| Formula | Symmetry | System | Functional | Result | lab value |
|---|---|---|---|---|---|
| WC-type vanadium monocarbide | - | -2% biaxial strain in the (0001) plane | DFT (PBE) | magnetization M 0.26 Bohr magnetons per atom | - |
| Ru₃NiGeSi₃ | #6 | - | r2SCAN meta-GGA | average DOS within approximately ±0.2 eV of the Fermi level 0.385 states/eV per atom | - |
| Na₆NI₃ | #225 | - | DFT (PBEsol) | m_h* (harmonic average over directions) 3.661 mₑ | - |
| AlPS4 | P-42c | - | PBE+D3(BJ) | total (electronic + ionic) dielectric constant 6.2 | - |
| AlB2-type YB2 | P6/mmm | +1.6% biaxial strain in the (0001) plane | PET-OMat-S (machine-learned potential) | volume per atom 12.4 Å3/atom | unstrained YB2 (P6/mmm): volume 12.12 Å³/atom (diffraction) |
| Mn2CoNi | Pmmm | -1% biaxial strain in the (001) plane | DFT (PBEsol) | unit cell dimension a 2.433 Å; lattice constant b 3.488 Å; length of lattice vector c 4.944 Å; volumetric mass density 9.005 g/cc; mean nearest-neighbour (NN) spacing 2.433 Å; shortest Mn–X distance (X in the first shell) 2.433 Å | - |
| AlB₅P₆ | #38 | - | r²SCAN+rVV10 | average DOS within approximately ±0.4 eV of the Fermi level 0.051 states/eV per atom | - |
| MoSSe | #187 | - | r²SCAN+D3(BJ)-ATM | C33 43.80 GPa; C44 14.18 GPa; Poisson's ratio from the Hill-averaged bulk and shear moduli 0.218 | - |
| barium zirconium titanium oxide Ba₃ZrTi₂O₉ | #25 | at 2.5 GPa | DFT (PBEsol) | electron effective mass m* 0.71 mₑ | - |
| MgMnSeTe | Pm | - | PET-OMat-S (machine-learned potential) | volume per atom 23.1 Å3/atom | - |
| GeZnO₂ | #166 | - | PBE+rVV10L | electron effective mass m* 0.16 mₑ | - |
| Sn5Si7 | P3m1 | +1.6% biaxial strain in the (10-10) plane | PET-OMAD-S (machine-learned potential) | E_strain 4.442 meV/atom; half-trace of the in-plane stress tensor (compression negative) 1.725 GPa | - |